Computed values

Q: What does HSE06 give for Ag2AlBSe4(100) surface [I-4, tetragonal] (t_film = 8.6 Å)?
A: The EA is 4.24 eV.

Q: What does MACE-MPA-0 (machine-learned potential) give for LuAgSn intermetallic [P63mc, hexagonal]?
A: The V/N is 23.0 Å^3/atom.

Task: estimate the PET-OMat-S (machine-learned potential) result for a Sn dopant on a Zr site (Sn_Zr) (site 4 of 4) in CN4VZr4 [Cm, monoclinic] (on 1 of 12 sublattice sites).
Answer: substitutional energy 6.19 eV

Q: What does PBEsol give for Hg substituting for Cu in BaCu2O2 [I41/amd] (1 in 12)?
A: The substitutional energy is 1.15 eV.

Task: estimate the r²SCAN result for an Ag dopant on an In site (Ag_In) in LaZnIn intermetallic [P63mc, hexagonal] (on 1 of 8 sublattice sites).
Answer: D(E) averaged from about 0.4 eV below to about 0.4 eV above EF 0.451 states/eV per atom

Q: What does LDA give for ordered Cd0.25Zn0.75Se0.5Te0.5(11-20) surface [P3m1, trigonal] (t_film = 8.4 Å)?
A: The theoretical electronic band gap is 1.63 eV.

Q: What does HSE06 give for PtBi2 [Pnnm] (remark: doubtful)?
A: The D(E) averaged from about 0.2 eV below to about 0.2 eV above EF is 0.324 states/eV per atom.

Q: What does PET-MAD-S 1.6 (machine-learned potential) give for a neutral Sc vacancy defect (Vac_Sc) in scandium niobium boride (ScNb2B6) [P-31m, trigonal] (54-atom cell, chemical potentials of the pure elements)?
A: The formation enthalpy is 3.85 eV.

Q: What does r²SCAN give for a Ti dopant on an Al site (Ti_Al) (next to 6 Al and 6 Co) in Co2Al5 intermetallic [P63/mmc, hexagonal] (on 1 of 20 sublattice sites)?
A: The substitutional energy is 0.29 eV.

Task: estimate the HSE06 result for a (010) slab of TiIr intermetallic [Cmcm, orthorhombic] (t_film = 4.1 Å).
Answer: theoretical electronic band gap 0.00 eV
Experiment gives bulk TiIr (phase not stated) a band gap of 0 eV (a metal, no gap).

Task: estimate the HISS result for a (100) slab of zirconium titanium silicide (Zr2TiSi2) [P4/mbm, tetragonal] (t_film = 10.2 Å).
Answer: D(E) averaged from about 0.2 eV below to about 0.2 eV above EF 0.596 states/eV per atom

Task: estimate the BLYP result for the (010) surface of Ir5RhAl6 [Cmmm] (12.7 Å film).
Answer: WF 4.49 eV

Q: What does HSE06 give for Ba2GeTe4 [P21/m, monoclinic]?
A: The V/N is 38.7 Å^3/atom.

Q: What does optB88-vdW give for a (100) slab of dicalcium stannate (Ca2SnO4) [Pbam, orthorhombic] (t_film = 11.5 Å)?
A: The EA is 3.86 eV.

Task: estimate the LDA result for ordered Sn0.875Ge0.125S0.25Se0.5Te0.25 [I4mm, tetragonal] (remark: doubtful: it includes the strain energy of another functional's geometry).
Answer: ΔHf -0.39 eV/atom

Q: What does rVV10 give for a free-standing 2D crystal of Ga6SSe5 [Cm, monoclinic] (2-layer stack)?
A: The CBM effective mass is 0.14 m_0.

Task: estimate the r²SCAN result for a (10-10) slab of TiCu2 intermetallic [P6/mmm, hexagonal] (t_film = 3.6 Å).
Answer: WF 4.82 eV

Q: What does LDA give for a (001) slab of thallium(I) astatide (TlAt) [Fm-3m, cubic] (t_film = 7.0 Å) (remark: doubtful: the k-points may have missed a band edge, or a crossing of bands)?
A: The theoretical lowest direct band-gap energy E_dir is 2.223 eV.

Task: estimate the HSE06 result for a vanadium dopant on a Ge site in α-germanium(II) telluride [R3m, rhombohedral] (on 1 of 16 sublattice sites).
Answer: theoretical maximum gap around the Fermi energy 0.858 eV, theoretical energy gap between occupied and unoccupied states 0.858 eV, total magnetic moment per cell 3 μB and maximum atom-resolved spin moment 2.789 μB
In experiments on undoped GeTe (R3m), the optical gap is 0.5 eV.

Q: What does MS-B86bl give for Ge2NbSiTi3Zr2 [Amm2, orthorhombic]?
A: The D(E) averaged from about 0.4 eV below to about 0.4 eV above EF is 0.469 states/eV per atom.

Task: estimate the r2SCAN+D3(BJ) result for Bi3SbSeTe5 [Pm, monoclinic].
Answer: ΔHf -0.26 eV/atom

Task: estimate the r2SCAN+rVV10 result for the (001) surface of Au3Ag4 [C2/m] (12.5 Å film).
Answer: WF 4.49 eV

Task: estimate the r²SCAN result for Ta substituting for Mg in MgCu2O3 [Pmmn] (1 in 8).
Answer: substitutional energy -0.86 eV

Q: What does HSE06 give for a (10-11) slab of Ir4Ni intermetallic [R-3m, rhombohedral] (t_film = 9.3 Å) (remark: doubtful: it includes the strain energy of another functional's geometry)?
A: The surface energy is 3.20 J/m^2.

Task: estimate the rVV10 result for a free-standing 2D crystal of InSbTe2 [P21/m, monoclinic] (2-layer stack).
Answer: WF 4.18 eV

Task: estimate the r2SCAN50 result for sodium thallium manganese chloride (NaTl2MnCl6) [I4/m, tetragonal].
Answer: theoretical energy gap between occupied and unoccupied states 4.116 eV and maximum atom-resolved spin moment 3.979 μB

Task: estimate the HISS result for the (110) surface of PdNiSb [F-43m] (10.4 Å film) (remark: doubtful: it includes the strain energy of another functional's geometry).
Answer: surface energy 1.14 J/m^2

Task: estimate the r2SCAN+D3(BJ)-ATM result for C4SiV16 [C2/m, monoclinic].
Answer: D(E) averaged from about 0.4 eV below to about 0.4 eV above EF 0.716 states/eV per atom

Q: What does PBEsol give for a N dopant on a C site (N_C) in MAX-phase CGaTi2 (on 1 of 8 sublattice sites)?
A: The substitutional energy is -2.27 eV.

Task: estimate the r2SCAN+D3(BJ) result for hexagonal ditungsten trinitride.
Answer: unit-cell edge length a 2.888 angstrom and lattice parameter c 15.38 angstrom
Measurements on W2N3 (P63/mmc) find a = 2.89, c = 15.286 Å.

Q: What does LDA give for ordered LaAu2ZnAl0.5Ga0.5 [C222, orthorhombic] (remark: doubtful: it includes the strain energy of another functional's geometry)?
A: The ΔHf is -0.62 eV/atom.

Task: estimate the GAM result for the (11-20) surface of GaAl3N2P2 [P3m1] (8.7 Å film) (remark: doubtful: it includes the strain energy of another functional's geometry).
Answer: surface energy 0.35 J/m^2